Simulation summary

When Mn<sub>2</sub>VTi<sub>2</sub>C<sub>2</sub> (I4/mmm, No. 139) is calculated with r²SCAN, the formation energy is -0.6 eV per atom.
When CrFeO<sub>3</sub> (Pnma, No. 62) is calculated with r2SCAN+U, the calculated least direct gap is 2.38 eV. Experiment gives CrFeO3 (alloy, R-3c) a band gap of 1.67 eV (diffuse reflectance at room temperature).
We ran r²SCAN on Fe<sub>5</sub>MnB<sub>3</sub> (Fmmm, No. 69) and found that its largest atomic moment is 2.62 μB, its magnetisation is 2.00 T, its size of the spin polarisation at Fermi level is 30 % and its lead of parallel spins over the best other order is 64 meV per magnetic atom.
We ran r²SCAN on the (101) Na<sub>3</sub>CsS<sub>10</sub> surface (P2<sub>1</sub>/c, No. 14) and found that its surface energy is 0.2 J/m².
When TiSrBaF<sub>6</sub> (P2<sub>1</sub>/c, No. 14) is calculated with r2SCAN+U, the formation energy is -3.9 eV per atom.
When the (061) FeYSi<sub>2</sub> surface (Cmcm, No. 63) (no spin) is calculated with GGA-PBEsol, the work function is 4.1 eV.
When AuGeN (R-3m) is calculated with r²SCAN, the net magnetic moment is 0.0 μB per atom.
We ran DFT (HSE06) on VZn<sub>4</sub>MgO<sub>6</sub> (C2/m, No. 12) (start: HSE06) and found that its band gap of the HSE06 run from which G0W0 starts is 1.04 eV.
When IrTaO5 (P2/m) is calculated with r2SCAN+rVV10, the density is 9.17 g/cm³, the cohesive energy is 6.19 eV/atom and the states at Fermi level is 0.171 per eV per atom.
We ran HSE on Th<sub>6</sub>P<sub>5</sub> (C2/m, No. 12) (no spin) and found that its calculated band gap is 0.0 eV.
We ran r²SCAN on GaCO<sub>3</sub>F (P2<sub>1</sub>/c, No. 14) and found that its net magnetic moment is 0.0 μB per atom.
When Ga<sub>2</sub>PdO<sub>5</sub> (P2/m, No. 10) is calculated with r²SCAN, the formation energy is -1.5 eV per atom.
We ran r²SCAN on GaScO<sub>2</sub> (P2<sub>1</sub>/c, No. 14) and found that its density is 4.36 g/cm³, its energy above competing phases is 123 meV/atom, its cohesive energy is 5.87 eV/atom and its states at Fermi level is 0.05 per eV per atom.
We ran G₀W₀@r2SCAN on boron trifluoride (P2<sub>1</sub>/c, No. 14) and found that its calculated least direct gap by G0W0 with spin-orbit coupling is 14.58 eV and its calculated excess of the least direct gap over the band gap by G0W0 with spin-orbit coupling is 0.11 eV.
When Zr2Ta2C3 (R-3m) (no spin) is calculated with r²SCAN, the density is 10.28 g/cm³, the cohesive energy is 8.03 eV/atom and the states at Fermi level is 0.227 per eV per atom.
When Li2MgFeO4 (C2221) (element: Li) is calculated with r2SCAN+U, the volume that the loosest Li atom takes up is 2.8 Å³ and the change of the cell's net moment with one Li atom removed is -1 μB.
When RhTiS3 (P1) is calculated with r2SCAN+rVV10 (remark: the magnetic order is undecided), the net magnetic moment is 0.0 μB per atom.
When CaB2O4 (Pa-3) is calculated with HSE, the calculated band gap is 8.3 eV.
We ran r2SCAN+rVV10 on Cu5InTe4 (Cm) and found that its formation energy is -0.1 eV per atom.
When the (112) Pd<sub>2</sub>NiMg surface (P4/mmm, No. 123) is calculated with r²SCAN, the work function is 4.0 eV.
We ran HSE on germanium-III and found that its volume is 21 Å³ per atom. Experimentally, it has a volume of 20.45 Å³/atom (diffraction).
We ran r²SCAN on RuSi<sub>3</sub> (P-1, No. 2) and found that its formation energy is -0.3 eV per atom.
We ran r2SCAN+U on Cu<sub>7</sub>Na<sub>11</sub>O<sub>12</sub> (Cm, No. 8) and found that its net magnetic moment is 0.0 μB per atom.
We ran r2SCAN+rVV10 on CrAlGeSe<sub>5</sub> (Pnma, No. 62) (remark: the magnetic order is undecided) and found that its largest atomic moment is 2.91 μB, its magnetisation is 0.17 T and its lead of parallel spins over the best other order is 0.0 meV per magnetic atom.
When SnMn<sub>2</sub>Ge (P6/mmm, No. 191) is calculated with r²SCAN, the largest atomic moment is 2.75 μB, the magnetisation is 0.82 T, the size of the spin polarisation at Fermi level is 26 % and the lead of parallel spins over the best other order is 13 meV per magnetic atom.
When SnZrBi<sub>2</sub>S<sub>6</sub> (P2<sub>1</sub>/m, No. 11) is calculated with r2SCAN+rVV10, the volume is 25 Å³ per atom.
When Cd<sub>2</sub>TeSe (Pna2<sub>1</sub>, No. 33) is calculated with HSE, the calculated band gap is 1.6 eV.
When Ru<sub>2</sub>SrO<sub>6</sub> (P-31m, No. 162) is calculated with r²SCAN, the shear modulus is 43 GPa and the Young's modulus is 113 GPa.
When GaYO<sub>2</sub> (P3m1, No. 156) is calculated with PET-MAD, harmonic, on a structure that the potential relaxed and DFT didn't, the lowest optical phonon at Γ (negative if imaginary) by a learned potential is 11 cm⁻¹, the highest phonon at Γ without the LO shift by a learned potential is 752 cm⁻¹, the lowest phonon among the waves that double the cell (negative if imaginary) by a learned potential is -76 cm⁻¹, the most imaginary phonon (negative, or 0 if there is none) by a learned potential is -76 cm⁻¹ and the top of the phonon spectrum by a learned potential is 752 cm⁻¹.
When BeCuO<sub>2</sub> (Pna2<sub>1</sub>, No. 33) is calculated with r2SCAN+U, the density is 4.95 g/cm³ and the energy above competing phases is 154 meV/atom.
When NiVC (Cmcm, No. 63) is calculated with r²SCAN, the volume is 9 Å³ per atom.
When BaSiBi<sub>2</sub> (P2<sub>1</sub>, No. 4) is calculated with r²SCAN, the formation energy is -0.5 eV per atom.